crystal  space group  case  functional  result  experiment
BaAu2  Cmmm  -  r²SCAN  mean atomic volume 28.4 Å3/atom  BaAu2 (P6/mmm): volume 27.44 Å³/atom (diffraction)
Mn₂GeSe₄  I4̄2m, #121  uniaxial [001] strain of -2.4%, laterally clamped  GGA-PBEsol  applied uniaxial stress (σ > 0 for tension) -1.536 GPa  -